DFT results

hexagonal CN3TaTi3 in P-6m2 | HSE06 | cell volume per atom 11.5 Å^3/atom
tetragonal ordered ZnSn0.5Si0.5As2 in I-42m, +0.8% biaxial strain in the (001) plane | HSE06 | cell volume per atom 23.6 Å^3/atom
rhombohedral C2TaZr in R-3m | HSE06 | cell volume per atom 11.8 Å^3/atom
Hg2MgSe2Te in Immm | HSE06 | cell volume per atom 24.3 Å^3/atom
rhombohedral Sb2Te3 in R-3m, +1.6% uniaxial strain along [1-100] | optB88-vdW | cell volume per atom 33.7 Å^3/atom; vs experiment: unstrained Sb2Te3 (R-3m): volume = 31.24 Å³/atom (diffraction)
rhombohedral KNbO3 in R3m | PBEsol | cell volume per atom 12.8 Å^3/atom; vs experiment: KNbO3 (P4mm): volume = 12.98 Å³/atom (diffraction)
tetragonal Cu2NiSc3 in P4/mmm | optB88-vdW | cell volume per atom 16.6 Å^3/atom
Al4N2AsSb in Pmm2 | HSE06 | cell volume per atom 16.5 Å^3/atom
cubic perovskite BaFeO3, -1.2% biaxial strain in the (111) plane | LAK | cell volume per atom 12.4 Å^3/atom; vs experiment: unstrained BaFeO3 (R3m): volume = 13.08 Å³/atom (293 K, diffraction)
tetragonal As5BGa2In2 in I-4m2, +1.5% uniaxial strain along [110] | GFN1-xTB (tight binding) | cell volume per atom 22.5 Å^3/atom
tetragonal Na3Se4Ta in I-42m, at 3 GPa | r2SCAN | cell volume per atom 28.8 Å^3/atom
orthorhombic Ge5Pb in Imm2 | HSE06 | cell volume per atom 25.6 Å^3/atom